Calculated properties

Crystal & Space group & Case & Theory & Remark & net magnetization [μ_B/atom] & observed \\
\hline
Mn2FeIn3 & #123 & - & BEEF-vdW & - & 0.4 & - \\
CaMn3SiGe3O12 & R-3 & - & MS1 & not the ground state & 0.8 & - \\
Pd3Pt2Ni3 & R3m & spins ferromagnetic & rMS-RPBEl & - & 0.5 & - \\
YCo2As2 & #139 & - & PBEsol+SOC & - & 0.3 & - \\
defect chalcopyrite CoGa2S4 & - & spins parallel & LDA+U & - & 0.4 & - \\
Sr2FeTaO6 & #225 & - & MS0 & - & 0.5 & - \\
Zn3PrBi2 & P-3m1 & +2.4% biaxial strain in the (0001) plane & PBEsol+SOC & - & 0.4 & - \\
CrFCl2 & #71 & - & r²SCAN+rVV10 & - & 0.8 & - \\
Fe7Pt2Pd5 & P4/mmm & - & TASK & - & 1.8 & - \\
MnFe2Al4 & #166 & - & DFT-LDA & - & 0.7 & - \\
NiTaF6 & #12 & - & r²SCAN+rVV10 & - & 0.1 & - \\
GeCrF6 & #148 & - & GGA-PBEsol & - & 0.5 & - \\
Cs2CrBr6 & #225 & +3% uniaxial strain along [110] & optB88-vdW & - & 0.3 & - \\
TaNiCo4 & #216 & - & optB88-vdW & - & 0.6 & - \\
MnCoGe & Pnma & +3.38% shear strain between [100] and [001] & SOGGA & - & 1.2 & unstrained MnCoGe (orthorhombic TiNiSi-type, Pnma): saturation moment per atom = 1.287 μB (literature measurement) \\
La2Ni2O5 & #15 & at 6 GPa & GGA-PBEsol & - & 0.1 & - \\